UPdIn (P-62m): theory against experiment

Band gap: calculated: DFT-LDA 0.00 eV; optB88-vdW+SOC 0.00 eV; HSE12 0.00 eV; OFR2 0.00 eV; r2SCAN meta-GGA 0.00 eV; DFT (PBEsol) 0.00 eV; BEEF-vdW 0.00 eV; r2SCAN+SOC 0.00 eV; optB88-vdW 0.00 eV; HSE06 hybrid DFT 0.00 eV | measured: 0 eV (a metal, no gap)